DFT results

| Crystal | Space group | Case | Functional | Remark | Result | measured |
|---|---|---|---|---|---|---|
| zircon-type ZrSiO$_{4}$ | - | +0.5% biaxial strain parallel to (100) | PET-OMAD-S (machine-learned potential) | - | total energy per atom referenced to zero strain 0.863 meV per atom; mean in-plane normal stress in the tension-positive convention 2.498 GPa | - |
| ZrPtSe2Te2 | - | sheet | PBEsol | doubtful | ionization energy 4.71 eV | - |
| CaZrPd$_{4}$P$_{4}$ | No. 12 | -1% biaxial strain parallel to (100) | PBE | - | volume 16.2 Å3/atom | - |
| perovskite KCoF3 | Pm-3m | - | PBE | not the ground state | magnetic moment 0.60 Bohr magnetons per atom | - |
| ordered AlP$_{0.25}$Sb$_{0.25}$As$_{0.5}$ | No. 82 | +1.6% biaxial strain parallel to (001) | PBEsol | - | volume 24.1 Å3/atom | - |
| ordered In$_{0.5}$Ga$_{0.5}$As | No. 8 | - | PBE | - | volume 26.7 Å3/atom | - |
| zinc selenide (ZnSe) | No. 181 | - | Stillinger-Weber (force field) | - | volume 21.6 Å3/atom | ZnSe (F-43m): volume = 22.76 Å³/atom (diffraction) |
| HgZnSe2 | P-3m1 | - | PET-OMat-S (machine-learned potential) | doubtful: it includes the strain energy of another functional's geometry | formation energy per atom -0.30 eV/atom | - |
| CdCu$_{3}$SnSiO$_{8}$ | No. 160 | -1% biaxial strain parallel to (0001) | PBEsol | - | maximum spin magnetic moment on a single atom 0.600 Bohr magnetons; total energy per atom referenced to zero strain 1.201 meV per atom; mean in-plane normal stress in the tension-positive convention -1.778 GPa | - |
| TaVO$_{5}$ | No. 11 | at 3 GPa | PET-OMat-S (machine-learned potential) | - | volume 13.1 Å3/atom | TaVO5 (Pnma) at ambient pressure: volume = 16.19 Å³/atom (diffraction) |
| ordered Ba$_{0.5}$Sr$_{0.5}$HfO$_{3}$ | No. 123 | under uniaxial strain of -1% in the [001] direction | PBEsol | doubtful | directional harmonic mean hole mass ⟨1/m$_{h}$*⟩⁻¹ 1.212 m₀ | - |
| ordered Cd$_{0.5}$Hg$_{0.25}$Zn$_{0.25}$S | No. 156 | P3m1 ordering, 20% unlike pairs | PET-OMat-S (machine-learned potential) | - | volume 24.8 Å3/atom | - |